First-principles data

| Crystal | Space group | Case | Method | Remark | Result | measured |
|---|---|---|---|---|---|---|
| LiCu5Pt6O12 (lithium copper platinum oxide) | P2/m, monoclinic | - | DFT-r2SCAN | - | theoretical band gap E_g 0.0 eV | - |
| PdGe (palladium germanide) | P4/nmm, tetragonal | - | DFT-PBEsol | - | modulus of rigidity (G) 39 GPa; Young's modulus of elasticity 108 GPa | - |
| intermetallic CaMgSn | Pnma, orthorhombic | - | DFT-r2SCAN | - | ρ 3.76 g/cc; decomposition energy (negative if stable) -89 meV/atom; cohesive energy E_c 3.00 eV/atom; density of states at the Fermi energy 0.04 per eV per atom | - |
| Hg4CdTe5 (mercury cadmium telluride) | P3m1, trigonal | - | r²SCAN+rVV10 | - | ρ 7.42 g/cc; decomposition energy (negative if stable) 8 meV/atom; cohesive energy E_c 1.91 eV/atom; density of states at the Fermi energy 0.00 per eV per atom | - |
| LiPr2TaO6 | P21/c | - | DFT-r2SCAN | - | formation energy -3.3 eV/atom | - |
| WMo2S14 | C2 | - | HSE06+D3 | - | net magnetic moment μ 0.0 μB per atom | - |
| intermetallic Li2Pt8Cu5 | P2/m, monoclinic | - | DFT-r2SCAN | - | net magnetic moment μ 0.0 μB per atom | - |
| BaKO6SbZr | P4/nmm, tetragonal | - | DFT-r2SCAN | - | net magnetic moment μ 0.0 μB per atom | - |
| Ga2ZrSe4 (gallium zirconium selenide) | P3m1, trigonal | Nb_Zr center | r²SCAN+rVV10, against HSE06's band edges | relaxed again to a c axis 10% shorter than its try's | acceptor level above the VBM 0.49 eV; deepest defect level measured from the nearest band edge 0.19 eV | - |
| In2Al5N4 (indium aluminum nitride) | R3m, rhombohedral | - | DFT-r2SCAN | - | net magnetic moment μ 0.0 μB per atom | - |
| CdF3Na3O | P4/mmm, tetragonal | - | DFT-r2SCAN | - | theoretical band gap E_g 1.3 eV | - |
| Al2GaInN8Sn2Zn2 | Pc, monoclinic | - | r²SCAN+rVV10 | - | K_0 172 GPa | - |
| Hf2SnO5 (hafnium tin oxide) | C2/c, monoclinic | - | DFT-HSE06 | - | theoretical band gap in the presence of spin-orbit coupling 3.38 eV; decomposition energy (negative if stable) 33 meV/atom | - |
| Ti6O (titanium oxide) | P-31c, trigonal | (11-22) slab | DFT-r2SCAN | - | specific surface energy 2.1 J/m2 | - |
| ScZrN2 (scandium zirconium nitride) | P4/nmm, tetragonal | - | DFT-r2SCAN | - | K_0 240 GPa | - |
| CdMgSeTe(11-20) | R3m, rhombohedral | - | r²SCAN+rVV10 | - | specific surface energy 0.4 J/m2 | - |
| NaCoMnO4 (sodium cobalt manganese oxide) | Pmmn, orthorhombic | - | DFT-HSE06 | - | theoretical band gap E_g 3.5 eV | - |
| wurtzite BeS | P63mc, hexagonal | - | DFT-r2SCAN | - | K_0 97 GPa | BeS (F-43m): bulk modulus 105 GPa |
| BaC3Si | P6/mmm, hexagonal | - | the RPA on the rivals' mixture (on r²SCAN's orbitals) | - | E_RPA(compound) − E_RPA(competing phases) 42 meV/atom | - |
| ScWC2 (scandium tungsten carbide) | P63/mmc, hexagonal | - | DFT-r2SCAN | - | ρ 9.47 g/cc; decomposition energy (negative if stable) -28 meV/atom; cohesive energy E_c 7.29 eV/atom; density of states at the Fermi energy 0.40 per eV per atom | - |
| MgSe | P63/mmc | - | DFT-r2SCAN | - | theoretical band gap E_g 2.8 eV | MgSe (zincblende, F-43m): band gap 4.0 eV |
| intermetallic Ba3Pt7Au8 | P-62m, hexagonal | temperature: melting, phases: both | ab initio molecular dynamics (r²SCAN, at a learned potential's melting point) | - | AIMD crystal volume at the calculated melting temperature 21.75 Å3/atom | - |
| NiO6SrTe | P312, trigonal | - | r²SCAN+U | - | modulus of rigidity (G) 55 GPa; Young's modulus of elasticity 141 GPa | - |
| InAlF4 | Pnma | - | DFT-r2SCAN | - | r2SCAN high-frequency relative permittivity 3.31 | - |